Calculated properties

| crystal | symmetry | system | theory | remark | result | experiment |
|---|---|---|---|---|---|---|
| HfMoS4 | - | sheet | PBEsol | - | cell length a 3.280 Å; unit cell dimension b 5.808 Å; mean nearest-neighbour distance 2.434 Å; thickness between the outermost atoms 3.158 Å; shortest Hf–neighbor distance in the first coordination shell 2.493 Å; distance from hafnium to the furthest atom in its first coordination sphere 2.563 Å | - |
| spinel LiZnNbO4 | - | -0.8% uniaxial strain along [001] | PBEsol | - | mean strain normal to the load axis 0.305 % | - |
| KTaO3 | Pm-3m | -2% biaxial strain in the (001) plane | PBE | - | volume per atom 12.7 A^3/atom | unstrained KTaO3 (Pm-3m): volume = 12.69 Å³/atom (298 K, diffraction) |
| α-SnS | Pnma, orthorhombic | - | rev-vdW-DF2 | - | computed band gap 0.97 eV | band gap = 1.1 eV (orthorhombic, approximate) |
| CuGaSSe | Cc, monoclinic | at 2 GPa | PBEsol | - | volume per atom 19.4 A^3/atom | - |
| ordered Hg0.5Cd0.5S0.5Te0.5 | R3m, rhombohedral | - | PET-OMat-S (machine-learned potential) | - | GH 13.24 GPa; isotropic Young's modulus in the Voigt–Reuss–Hill (VRH) scheme 35.86 GPa; elastic tensor component C11 64.65 GPa; elastic tensor component C12 30.31 GPa; elastic tensor component C13 27.49 GPa; elastic tensor component C33 68.00 GPa | - |
| HfWO5 | Pmm2 | +1% biaxial strain in the (001) plane | r2SCAN | - | elastic strain energy 3.808 meV atom⁻¹; half-trace of the in-plane stress tensor (compression negative) 4.577 GPa | - |
| AlB5N6 | P-62m, hexagonal | - | r²SCAN+D4 | - | computed min. direct gap 4.436 eV | - |
| ZrSe2 | Pca21, orthorhombic | - | r2SCAN | - | volume per atom 23.4 A^3/atom | - |
| ordered NaCl0.8Br0.2 | R-3m, rhombohedral | -1.5% biaxial strain in the (0001) plane | PET-OMat-S (machine-learned potential) | - | volume per atom 23.5 A^3/atom | - |
| ordered In0.5Ga0.25Al0.25N | P3m1, trigonal | P3m1 order with 40% unlike pairs | PBE | - | cell length a 3.367 Å; unit-cell edge length c 11.06 Å; density 5.846 g/cm^3; mean nearest-neighbour distance 1.992 Å | - |
| orthorhombic MgGeN2 | Pna21, orthorhombic | -0.75% biaxial strain in the (001) plane | HSE06@PBE | - | computed band gap 4.01 eV | MgGeN2 (Pna21): band gap = 4.28 eV (film, optical transmittance) |
| ferberite (FeWO4) | - | spins ferromagnetic | PBE | - | near-Fermi-level density of states (DOS, window half-width ≈ 0.4 eV) 0.454 states/eV per atom; near-EF spin polarization -99.86 %; maximum site-projected spin moment 3.572 Bohr magnetons | FeWO4 (P2/c): ordered moment = 4.75 μB (for Fe, 30 K, neutron powder diffraction) |
| Rb2VPAs | Immm, orthorhombic | at 3 GPa | PBEsol | - | net spin moment 0.40 μB per atom | - |
| Ta2NbC3 | Immm, orthorhombic | - | PBEsol | - | volume per atom 11.0 A^3/atom | - |
| L10 FePt | - | -0.8% biaxial strain in the (001) plane | PBE | - | lowest optical phonon frequency at Γ (imaginary shown as negative) 156.3 cm⁻¹ | - |
| Zr2CN | C2/m | +1.2% biaxial strain in the (001) plane | PBE | - | near-Fermi-level density of states (DOS, window half-width ≈ 0.2 eV) 0.267 states/eV per atom; elastic strain energy 5.554 meV atom⁻¹; half-trace of the in-plane stress tensor (compression negative) 5.961 GPa | - |
| Ni5Ge2Al3 | P4/mmm, tetragonal | - | PET-OMat-S (machine-learned potential) | - | elastic tensor component C44 18.32 GPa | - |
| ordered Hf0.75Zr0.25O2 | P-4m2, tetragonal | -2.4% biaxial strain in the (001) plane | LDA | - | effective mass of electrons 0.99 m_0 | - |
| MoAg | R-3m, rhombohedral | - | PW91 | - | near-Fermi-level density of states (DOS, window half-width ≈ 0.2 eV) 0.727 states/eV per atom | - |
| MnCoNi4Al4 | P4mm, tetragonal | +2% biaxial strain in the (001) plane | SevenNet-0 (machine-learned potential) | - | volume per atom 12.0 A^3/atom | - |
| WSTe | P-6m2, hexagonal | +1.2% biaxial strain in the (0001) plane | PBE+D3(BJ) | - | elastic strain energy 3.829 meV atom⁻¹; half-trace of the in-plane stress tensor (compression negative) 2.581 GPa | - |
| Al3PAs2 | Imm2 | - | TPSS | - | computed min. direct gap 1.650 eV | - |
| MgHfO3 | R3m | - | r2SCAN | - | incompressibility 133 GPa | - |
| EuRu2Ge2 | I4/mmm, tetragonal | - | SevenNet-0 (machine-learned potential) | - | volume per atom 18.9 A^3/atom | - |
| PdTeSe | P21/c, monoclinic | +0.8% uniaxial strain along [001] | LDA | - | near-Fermi-level density of states (DOS, window half-width ≈ 0.4 eV) 0.572 states/eV per atom | - |
| In3Pb | Cmmm, orthorhombic | - | WC | - | incompressibility 42 GPa | - |
| rock-salt MgTe | - | -2% uniaxial strain along [111] | r²SCAN+D3(BJ)+SOC | - | elastic strain energy 2.783 meV atom⁻¹; uniaxial stress σ (positive in tension) -1.724 GPa | - |
| Cu3In5Sn3Sb | Amm2 | +0.8% uniaxial strain along [010] | revPBE+D3(BJ) | - | near-Fermi-level density of states (DOS, window half-width ≈ 0.4 eV) 0.406 states/eV per atom | - |
| ZnGeI6 | - | sheet | PBEsol | without LO-TO splitting | highest optical phonon frequency at Γ 188 cm⁻¹ | - |
| Cu2ZnTiSe4 | I-42m, tetragonal | at 4 GPa | r2SCAN | - | volume per atom 20.9 A^3/atom | - |
| ordered Mg0.5Cd0.5Se | I-42d, tetragonal | - | PBEsol+D3 | - | computed min. direct gap 1.589 eV | - |